Simulation summary

## F-43m BeSe(110) on Pnma GdAlO3(001), fit 2
r2SCAN+rVV10 results
interfacial work of separation: 1.88 J/m²
d$_{min}$ (film–substrate): 1.57 angstrom
interface dipole potential step ΔV: 1.76 eV

## B2 PrHg(100)/monoclinic Cu$_2$SiS$_3$(010) stack
r2SCAN+rVV10 results
remark: this method failed a lab check: work of separation
interfacial work of separation: 2.37 J/m²

## P63/mmc BN(0001) on Fm-3m GeTe(100), fit 3
r2SCAN+rVV10 with HSE06 band edges results
valence band discontinuity ΔE$_v$ (positive if higher in BN): -2.09 eV
conduction band discontinuity ΔE$_c$ (positive if higher in BN): 3.15 eV

## Pt2Mo-type Ni$_2$V in Immm
DFT (r2SCAN) results
bulk modulus B: 235 GPa

## Ba$_2$Ga$_3$Ge in P3m1
DFT (r2SCAN) results
mean atomic volume: 28.4 Å³/atom

## Ag$_2$MgSr in P6$_3$/mmc
DFT (r2SCAN) results
bulk modulus B: 35 GPa

## interface between Ta(110) and bixbyite-structured Y$_2$O$_3$(110)
r2SCAN+rVV10 results
equilibrium interfacial distance d$_0$: 2.26 angstrom

## ML InSe supported on RuAl(110)
r2SCAN+rVV10 with HSE06 band edges results
remark: the sheet didn't stay whole; this method failed a lab check: a barrier's change between two contacts, against spectra
φ$_{Bn}$: 0.963 eV
φ$_{Bp}$: 1.45 eV

## ε-Ni$_3$N(10$\bar{1}$1)/hexagonal Zr$_3$Al$_3$C$_5$(0001) stack
r2SCAN+rVV10 results
interfacial work of separation: 4.12 J/m²
d$_{min}$ (film–substrate): 2.01 angstrom
contact potential across the interface: 1.68 eV

## ML SnSe$_2$ supported on In(001)
r2SCAN+rVV10 with HSE06 band edges results
remark: this method failed a lab check: a barrier's change between two contacts, against spectra
φ$_{Bn}$: 0.0775 eV
φ$_{Bp}$: 1.36 eV

## La3GaO6 in Cmc21
DFT (r2SCAN) results
mean atomic volume: 15.8 Å³/atom

## VSi$_2$/GaAs(001)
r2SCAN with HSE06 band edges results
remark: this method failed a lab check: a barrier's change between two contacts on one III–V crystal; this method failed a lab check: a barrier's change between two nitrides or other such compounds on Si or Ge
φ$_{Bn}$: 0.529 eV
φ$_{Bp}$: 0.696 eV

## BaCu2S2 in I41/amd
DFT (r2SCAN) results
mean atomic volume: 25.0 Å³/atom
experiment: BaCu2S2 (Pnma): volume = 19.51 Å³/atom (diffraction)

## cubic PbTe(111)/high-temperature BaSiO$_3$(001) interface
r2SCAN+rVV10 with HSE06 band edges results
valence band discontinuity ΔE$_v$ (positive if higher in PbTe): 2.87 eV
conduction band discontinuity ΔE$_c$ (positive if higher in PbTe): -3.21 eV

## orthorhombic SrV$_2$O$_6$(100)/hexagonal MoTe$_2$(0001) stack
r2SCAN+rVV10 results
interfacial work of separation: 0.174 J/m²
d$_{min}$ (film–substrate): 3.09 angstrom
interface dipole potential step ΔV: 1.37 eV

## P3221 SiO2(10-10) on Fm-3m Ar(110)
r2SCAN+rVV10 with HSE06 band edges results
valence band discontinuity ΔE$_v$ (positive if higher in SiO$_2$): 1.14 eV
conduction band discontinuity ΔE$_c$ (positive if higher in SiO$_2$): -1.41 eV

## hexagonal Mg(10$\bar{1}$1) on a hexagonal KSnAs(10$\bar{1}$0) substrate
r2SCAN+rVV10 with HSE06 band edges results
remark: this method failed a lab check: a barrier's change between two metals on one substrate
φ$_{Bn}$: 0.649 eV
φ$_{Bp}$: 0.212 eV

## monolayer α-In2Se3 (octahedral In down) on NbC(100)
r2SCAN+rVV10 with HSE06 band edges results
remark: the sheet didn't stay whole; this method failed a lab check: a barrier's change between two contacts, against spectra
φ$_{Bn}$: -0.505 eV
φ$_{Bp}$: 2.04 eV

## P63/mmc Re(0001) on Pnma LaFeO3(110)
r2SCAN+rVV10 with HSE06 band edges results
remark: this method failed a lab check: a barrier's change between two metals on one substrate
φ$_{Bn}$: 1.59 eV
φ$_{Bp}$: 2.06 eV

## trigonal Ti$_2$O(0001)/trigonal AgScSe$_2$(0001) stack
r2SCAN+rVV10 results
remark: this method failed a lab check: work of separation
interfacial work of separation: 1.80 J/m²

## In$_x$Ga$_{1-x}$As (x = 0.3125)/Al$_{0.9375}$Ga$_{0.0625}$As$_{0.9375}$Sb$_{0.0625}$, strained to GaAs (001)
HSE06 with spin–orbit coupling results
conduction band discontinuity ΔE$_c$ (positive if higher in Al$_{0.9375}$Ga$_{0.0625}$As$_{0.9375}$Sb$_{0.0625}$): 0.412 eV
valence band discontinuity ΔE$_v$ (positive if higher in In$_{0.3125}$Ga$_{0.6875}$As): 0.497 eV
calculated band gap E$_g$ of In$_{0.3125}$Ga$_{0.6875}$As: 0.878 eV
calculated band gap E$_g$ of Al$_{0.9375}$Ga$_{0.0625}$As$_{0.9375}$Sb$_{0.0625}$: 1.79 eV

## cubic ZnAl$_2$O$_4$(100)/cubic BaSnO$_3$(100) stack
r2SCAN+rVV10 results
interfacial work of separation: 2.25 J/m²
d$_{min}$ (film–substrate): 1.77 angstrom
interface dipole potential step ΔV: 0.300 eV

## Pt$_3$Si/amorphous HfO$_2$ stack
r2SCAN with HSE06 band edges results
remark: a learned potential made the glass; doubtful
φ$_{Bp}$: 3.04 eV

## Gd$_3$Os in Pnma
DFT (r2SCAN) results
modulus of rigidity: 26 GPa
Young modulus: 68 GPa